Simulation summary

1. CuNi7Sn8 (P-3m1): GGA-PBEsol lowest optical phonon at the zone centre (negative if imaginary) 64.27 cm⁻¹
2. LaMnPtGe2 (I-4m2): r2SCAN meta-GGA net moment 0.0 μB/atom
3. Ba4BiO6 (R-3c), biaxially strained by +1.2% in the (10-10) plane: r2SCAN meta-GGA lattice constant c 13.13 Å, density 6.665 g/cm³, mean distance to the nearest neighbour 2.457 Å, shortest distance from O to its first shell of neighbours 2.284 Å, longest distance from O to its first shell of neighbours 2.291 Å, strain normal to the (10-10) plane -1.149 %
4. Ag2In3Bi (Fmm2): HSE06 hybrid DFT lowest optical phonon at the zone centre (negative if imaginary) 43.94 cm⁻¹
5. CdSnHg4Zn2Te8 (Cm): GGA-PBEsol energy of formation -0.2 eV/atom
6. GaMnRh2 (P4/mmm): SCAN (remark: doubtful) mean Fermi velocity 3.395 10⁵ m/s
7. hafnium(IV) silicate (HfSiO4) (Cmmm), biaxially strained by -1.2% in the (010) plane: HSE06 hybrid DFT mean electron mass 0.56 m_e
8. BePbHgSe3 (Cm): MACE-MPA-0 (machine-learned potential) (remark: without LO-TO splitting) top optical phonon 415 cm-1
9. SrRuTeO6 (P312), biaxially strained by -2.25% in the (0001) plane: SCAN net moment 0.2 μB/atom
10. BaLaS2Cl (P4/nmm): PET-MAD-S 1.6 (machine-learned potential) shear modulus (Hill average) 21.14 GPa, Young's modulus (Hill average) 53.95 GPa, elastic constant C11 71.47 GPa, elastic constant C12 34.92 GPa, elastic constant C13 22.37 GPa, elastic constant C33 62.12 GPa
11. BiAsTe3 (R3m): r2SCAN+D3(BJ) energy of formation -0.1 eV/atom
12. MgLuNi2P2 (P-3m1), using the MgLaNi2P2 cell parameters: SevenNet-l3i5 (machine-learned potential) bulk modulus 72 GPa
13. Pt4AuNi5 (P4/mmm), ferromagnetic: GGA-PBEsol lattice constant a 2.696 Å, lattice constant c 17.89 Å, density 16.22 g/cm³, mean distance to the nearest neighbour 2.604 Å
14. Ru7Al3 (C2/m): PET-OMAD-S (machine-learned potential) volume 13 Å³/atom
15. Sc4TiCd5 (P4/mmm): MACE-MPA-0 (machine-learned potential) shear modulus (Hill average) 30.28 GPa, Young's modulus (Hill average) 78.98 GPa, elastic constant C11 77.78 GPa, elastic constant C12 61.36 GPa, elastic constant C13 59.54 GPa, elastic constant C33 89.93 GPa
16. HfZrIrCo (F-43m): WC (remark: not the ground state) density of states within about 0.2 eV of the Fermi level 0.978 states/eV per atom, mean Fermi velocity 3.311 10⁵ m/s, spin polarisation near the Fermi level -18.52 %, largest spin moment on one atom 1.143 μB
17. Pb3CdSSe3 (Imm2), +1% [100] uniaxial strain: GGA-PBEsol theoretical band gap 0.8 eV
18. SrPt4Bi6 (C2/c): r2SCAN meta-GGA mean distance from the Bi site to its 4 nearest neighbours 2.815 Å
19. MgCd3Zn6S10 (Pm): BLYP mean electron mass 0.17 m_e
20. SmYCo (Immm): GGA-PBEsol (remark: doubtful) volume 24 Å³/atom
21. RbCrSe2 (R-3m), spins up-up-down-down: HSEsol (remark: doubtful: the k-mesh, or the interpolation on it, may be too coarse) energy relative to the parallel start 64.11 meV per Cr atom
22. Ti3Te4 (R-3m): DFT-LDA theoretical band gap 0.0 eV
23. M-Nb2O5 (I4/mmm), +2% uniaxial strain along [110]: CHGNet 0.3.0 (machine-learned potential) volume 15 Å³/atom; vs experimental value: unstrained Nb2O5 (I4/mmm): volume = 14.29 Å³/atom (diffraction)
24. La2IrGe (P21/m): SevenNet-0 (machine-learned potential) (remark: doubtful: it relaxed to a cell whose proportions differ from the given one's by over 8%) lowest optical phonon at the zone centre (negative if imaginary) 44.24 cm⁻¹
25. lanthanum iron oxide (LaFeO3) (P4/mbm): r2SCAN meta-GGA net moment 0.9 μB/atom; vs experimental value: LaFeO3 (orthorhombic perovskite, Pnma): saturation moment per atom = 0.0088 μB (single crystal, in a saturating field, weak ferromagnetic moment of canted antiferromagnet, bulk)
26. InGeP (P63mc), -4.5% biaxial strain parallel to (11-20), zero out-of-plane strain: HSE06 hybrid DFT theoretical band gap 0.0 eV
27. Ca2AuO2Cl (R-3m), biaxially strained by +2% in the (0001) plane: DFT-LDA (remark: doubtful) hole mass (harmonic mean over directions) 6.213 m_e
28. Nb4VB6 (Cmmm): SOGGA11 density of states within about 0.4 eV of the Fermi level 0.356 states/eV per atom
29. FeIr3Ga2 (P4/mmm), +2% biaxial strain in the (110) plane, other dimensions held: GGA-PBEsol mean distance to the nearest neighbour 2.605 Å, shortest distance from Ir to its first shell of neighbours 2.592 Å, longest distance from Ir to its first shell of neighbours 2.671 Å
30. FeNiAl2 (P4/mmm): GGA-PBEsol energy of formation -0.5 eV/atom; vs experimental value: AlFe0.5Ni0.5 (alloy, Pm-3m): formation enthalpy = -89 kJ/mol (high-temperature direct synthesis calorimetry)
31. Mg2Fe3Ga (R-3m): GGA-PBEsol elastic constant C13 63.88 GPa, elastic constant C33 202.5 GPa, elastic constant C44 67.04 GPa, largest spin moment on one atom 2.088 μB, Poisson's ratio (Hill average) 0.262, longitudinal speed of sound in a polycrystal 5.824 km/s
32. Cr2Ir (Cmcm), biaxially strained by -1.5% in the (001) plane: r2SCAN meta-GGA (remark: doubtful: the average over energy may be far from the value at the Fermi level itself, and can even change the other way) density of states within about 0.2 eV of the Fermi level 1.133 states/eV per atom